DFT-r2SCAN run on Ca5As7P in Cm finished: mean distance from P to its nearest neighbour = 2.272 Å, mean distance from As to its nearest neighbour = 2.342 Å
PET-OMat-S (machine-learned potential) run on Fe7Pd in Im-3m finished: lowest optical phonon at the zone centre (negative if imaginary) = 125.3 cm⁻¹
rMS-RPBEl run on Au2NiIn in I4/mmm, fixed Au2AgIn cell finished: density of states within about 0.2 eV of the Fermi level = 0.551 states/eV per atom, mean Fermi velocity = 7.093 10⁵ m/s, largest spin moment on one atom = 0.000 μB
DFT-HSE06 run on ErMnFe4 in F-43m finished: magnetic moment = 2.83 μB/atom
MACE-MPA-0 (machine-learned potential) run on Mn2CoNi9 in P-3m1 finished: shear modulus (Hill average) = 99.40 GPa, Young's modulus (Hill average) = 255.4 GPa, elastic constant C11 = 350.1 GPa, elastic constant C12 = 132.6 GPa, elastic constant C13 = 111.7 GPa, elastic constant C33 = 367.8 GPa
revPBE0 run on Sn2As2Te5 in P-3m1, +2% (0001) biaxial strain, out-of-plane dimension fixed (remark: doubtful) finished: calculated smallest direct gap = 0.788 eV
DFT-r2SCAN run on In5N3As2 in R-3m finished: formation energy = 0.19 eV/atom
DFT-PBEsol run on TaNiP in P6_3/mmc, fixed HfNiP cell finished: magnetic moment = 0.00 μB/atom
DFT-PBEsol run on SrGa2O4 in P2_1/m finished: shear modulus (Hill average) = 65.49 GPa, Young's modulus (Hill average) = 169.1 GPa, Poisson's ratio (Hill average) = 0.291, longitudinal speed of sound in a polycrystal = 6.236 km/s, transverse speed of sound in a polycrystal = 3.385 km/s
DFT (LDA) run on Cu2SiS3 in Imm2 finished: volume = 16.7 Å³/atom
DFT (LDA) run on Ni6InSb in P-6m2 finished: formation energy = -0.18 eV/atom
DFT-r2SCAN run on Li4IrCu in I422 finished: volume = 15.5 Å³/atom
DFT-PBEsol run on NaCdP in F-43m finished: bulk modulus = 50 GPa
WC run on TiTaC2 in P4mm finished: density of states within about 0.4 eV of the Fermi level = 0.296 states/eV per atom
MACE-MPA-0+D3(BJ) (machine-learned potential) run on ordered In0.5Ga0.25Al0.25As0.75P0.25 in Cm (remark: without LO-TO splitting) finished: highest zone-center phonon = 346 cm-1
DFT (LDA) run on Pd3Al in I4/mmm finished: formation energy = -0.63 eV/atom
DFT-HSE06 run on Zr2VSe3Te3 in P3m1 finished: density of states within about 0.2 eV of the Fermi level = 0.166 states/eV per atom, spin polarisation near the Fermi level = 29.07 %, largest spin moment on one atom = 1.989 μB
rSCAN run on TiAg2 in Cmmm (remark: doubtful: it includes the strain energy of another functional's geometry) finished: formation energy = 0.12 eV/atom
DFT-PBEsol run on MgZn4HgO6 in C2 finished: highest zone-centre vibration of the computed cell = 517.6 cm⁻¹
DFT-r2SCAN run on HfZrSi in Ima2 finished: density = 8.686 g/cm³, mean distance to the nearest neighbour = 2.743 Å, mean distance from Hf to its 15 nearest neighbours = 3.192 Å, mean distance from Zr to its 15 nearest neighbours = 3.192 Å
SOGGA11-X run on SrZn2N2 in P-3m1 finished: calculated band gap = 3.36 eV [expt.: band gap 1.6 eV (powder)]
SOGGA11-X run on KNa2Au3SbP in R3m, +1.6% (0001) biaxial strain, out-of-plane dimension fixed finished: calculated smallest direct gap = 2.548 eV
r2SCAN+D3(BJ) run on CsInH4 in F-43m finished: volume = 21.9 Å³/atom
AM05 run on SrYSi in P4/nmm finished: density of states within about 0.2 eV of the Fermi level = 1.091 states/eV per atom